Calculations on lithium gallium selenide (space group P3̄m1) with PBE+D3 yield a computed band gap of 0.6 eV. Measurements on LiGaSe2 (Pna21) find a band gap of 3.3 eV (powder, diffuse reflectance).
With MACE-MPA-0 (machine-learned potential), we obtain for aluminum arsenide (space group P6₃mc) an energy of formation of 0.2 eV per atom. In experiments on AlAs (zincblende, F-43m), the formation enthalpy is -0.6027 eV/atom (300 K).
Calculations on Mg₂CdAs₂ (space group P4̄m2) with r2SCAN meta-GGA yield a density of states within about 0.4 eV of the Fermi level of 0.085 states/eV per atom.
Calculations on an isolated sheet of ZrSeTe (bilayer, parallel stacking, Te over Se) with DFT (PBE) (remark: doubtful) yield an electron affinity of 5.1 eV.
Calculations on AlVSe₂S₂ (space group P2/m) ((2,2) superlattice) with DFT-LDA (remark: doubtful: it includes the strain energy of another functional's geometry) yield an energy of formation of -0.9 eV per atom.
With DFT (PBEsol), we obtain for Zr₂PdPtSi₄ (space group Pm) ((2,2) superlattice) a mean distance from Pt to its 7 nearest neighbours of 2.558 Å and a mean distance from Pd to its 7 nearest neighbours of 2.573 Å.
Calculations on IrPd (space group Pmmn) ((2,2) superlattice) with DFT (PBEsol) yield a mean distance from Ir to its 12 nearest neighbours of 2.711 Å.
With PET-OMAD-S (machine-learned potential), we obtain for MoGeSi (space group I4mm) an energy of formation of -0.4 eV per atom.